Simulation summary

CrNaSe2 (#166), +3% equibiaxial strain in (0001)
functional: PW91
largest on-site spin moment: 3.355 μ_B
E_strain: 12.41 meV atom⁻¹
direction-averaged in-plane stress σip (positive for tension): 2.976 GPa
observed: unstrained CrNaSe2 (R-3m): ordered moment 2.36 μB (for Cr, powder neutron diffraction)

Mn3NiLi2O8 (#166), -1% equibiaxial strain in (0001)
functional: PBE
remark: not the ground state
calculated Eg: 0.00 eV

MoSeTe (#187)
functional: HSE06@PBE
calculated direct band gap: 1.071 eV

TaLuO4 (#14)
functional: r2SCAN+rVV10
remark: doubtful
harmonic average of the effective mass of holes over crystal directions: 2.734 m₀

LaPt2GeSi (Pmm2), +1.5% biaxial strain in the (100) plane
functional: BLYP
calculated Eg: 0.00 eV

Al4PAs3 (Pmm2), +1% biaxial strain in the (001) plane
functional: LDA
harmonic average of the effective mass of holes over crystal directions: 0.264 m₀

SnCuAg2 (#11), +3% equibiaxial strain in (001)
functional: PBEsol
unit-cell edge length a: 5.025 angstrom
lattice constant b: 4.706 angstrom
c: 5.778 angstrom
D_calc: 9.674 g/cm^3
avg. NN distance rNN: 2.776 angstrom
shortest Ag–neighbor distance in the first coordination shell: 2.739 angstrom

HgCd2Te3 (#119)
functional: PBEsol
E_form: -0.30 eV atom⁻¹

Cd2SSe (#160), R3m configuration, 50% heteroatomic pairs
functional: Stillinger-Weber (force field)
energy relative to the R3m ordering with 25% unlike pairs: 0.002 meV atom⁻¹

SiGe (#51), +3.6% axial strain in the [001] direction
functional: PBE
remark: without LO-TO splitting
top zone-centre optical mode: 454 cm-1
observed: Si0.5Ge0.5 (diamond-type random alloy, Fd-3m): highest zone-centre phonon 490 cm⁻¹ (film, 300 K, Raman scattering)

RhCo4Ni (P3m1), at 4 GPa
functional: PBE
electronic density of states near the Fermi level (within about 0.2 eV): 1.196 states/eV per atom
spin polarization P close to the Fermi level: -47.85 %
largest on-site spin moment: 1.703 μ_B

SnHfSSe3, free-standing 2D crystal, biaxially strained in plane by +3%
functional: HSE06
calculated Eg: 0.82 eV

CdMgTe2 (#156)
functional: HSE06@PBE
calculated direct band gap: 2.221 eV

TaNb2VC4 (#160), +0.5% axial strain in the [0001] direction
functional: PBE
average lateral strain: -0.128 %

CoNiMn2 (#25)
functional: PET-OMat-S (machine-learned potential)
E_form: 0.05 eV atom⁻¹

cubic TiCaO3 (#221), (001)-plane biaxial strain: +2%, cell clamped out of plane
functional: rigid-ion Morse (force field)
E_strain: 10.91 meV atom⁻¹
direction-averaged in-plane stress σip (positive for tension): 7.257 GPa

Hf2CAs (#166)
functional: LDA
E_form: -1.00 eV atom⁻¹

MoTiCN (#160)
functional: PET-OMat-S (machine-learned potential)
remark: without LO-TO splitting
top zone-centre optical mode: 661 cm-1

Ca3PCl3 (#221)
functional: PBEsol
harmonic average of the effective mass of holes over crystal directions: 0.411 m₀

AlGaInScN4 (#1), P1 configuration, 56% heteroatomic pairs
functional: HSE06
remark: doubtful: it includes the strain energy of another functional's geometry
total energy with respect to the Pm-ordered phase: -2.439 meV atom⁻¹

rhombohedral TiBaO3, -0.8% equibiaxial strain in (10-10)
functional: CHGNet 0.3.0+D3(BJ) (machine-learned potential)
lowest optical phonon frequency at Γ (imaginary shown as negative): 85.35 cm-1

PdMnGe (#189), ferromagnetic (0001) sheets with alternating magnetization
functional: PBE
electronic density of states near the Fermi level (within about 0.4 eV): 0.513 states/eV per atom
largest on-site spin moment: 3.535 μ_B
energy relative to the FM-initialized state: 67.20 meV per Mn atom

Co6LiB4 (#187)
functional: MACE-MPA-0 (machine-learned potential)
elastic stiffness coefficient c44: 121.1 GPa
Poisson's ratio νH in the Hill approximation: 0.299
vL (polycrystal): 7.115 km/s
S-wave velocity of the polycrystalline material: 3.808 km/s
Debye temperature from elastic constants: 612.7 K

BiSb3Se2Te4, free-standing 2D crystal, εyy = +1.6%, other strain components zero, y in-plane and ⊥ shortest lattice vector
functional: r2SCAN+rVV10
valence band maximum below the vacuum level: 5.16 eV

Mg2Ba2Li2O5 (#164)
functional: MACE-MPA-0 (machine-learned potential)
lowest optical phonon frequency at Γ (imaginary shown as negative): 65.38 cm-1

GaScO3 (R3c)
functional: SevenNet-0 (machine-learned potential)
volume: 11.0 Å^3/atom

In (Fm-3m)
functional: PET-OMat-S (machine-learned potential)
elastic stiffness coefficient c11: 26.90 GPa
elastic stiffness coefficient c12: 38.53 GPa
elastic stiffness coefficient c44: 21.21 GPa

NiPdGeSi (#6), +0.8% axial strain in the [100] direction
functional: PBEsol
calculated Eg: 0.00 eV

Ta2O5 (#59)
functional: PBEsol
me*: 0.41 m₀

MoTiSr2S6 (#87)
functional: PW91
E_form: -1.48 eV atom⁻¹

Mn2SbNbO7 (#46)
functional: PBE+U
E_form: -2.27 eV atom⁻¹

TiZrPb2O6 (#87)
functional: PBEsol
remark: doubtful
me*: 0.78 m₀